Computed values

Within HSE, Y2N (space group R-3m) is found to have a density of states within about 0.2 eV of the Fermi level of 0.543 states/eV per atom and a mean Fermi velocity of 4.148 10⁵ m/s.
Within SCAN+rVV10, SnSTe (space group C2/m) is found to have a density of states within about 0.2 eV of the Fermi level of 0.174 states/eV per atom.
Within DFT-LDA, Al3GaN2As2 (space group Cmm2) is found to have a density of states within about 0.2 eV of the Fermi level of 0.168 states/eV per atom.
Ga2Cu4Y (space group I4/mmm) was studied in HSE03, where its density of states within about 0.2 eV of the Fermi level equals 0.261 states/eV per atom.
nickel diphosphide (space group Pnnm) (using the NiAs2 cell parameters) was studied in r²SCAN, where its density of states within about 0.2 eV of the Fermi level equals 0.374 states/eV per atom.
Within HSE, MnAs2 (space group Pnnm) (remark: doubtful: the cell isn't fully relaxed) is found to have a density of states within about 0.2 eV of the Fermi level of 0.307 states/eV per atom, a spin polarisation near the Fermi level of 25.34 % and a largest spin moment on one atom of 3.179 μB.
Within optB88-vdW, Ti5Mg (space group P-6m2) (10 GPa) is found to have a density of states within about 0.2 eV of the Fermi level of 0.989 states/eV per atom.
When NbN (Fm-3m) is measured, the plasma energy is 7.17 eV (film, 295 K, Drude-Lorentz fit to published optical spectra). anti-NiAs-type niobium nitride (-1.6% uniaxial deformation along [0001]) was studied in r²SCAN, where its density of states within about 0.2 eV of the Fermi level equals 0.186 states/eV per atom, its mean Fermi velocity equals 4.818 10⁵ m/s, its Drude plasma energy (mean over directions) equals 3.341 eV, its Drude plasma energy (in the basal plane) equals 3.130 eV, its Drude plasma energy (along c) equals 3.726 eV and its resistivity times mean free path, ρλ (mean over directions) equals 22.70 10⁻¹⁶ Ω m².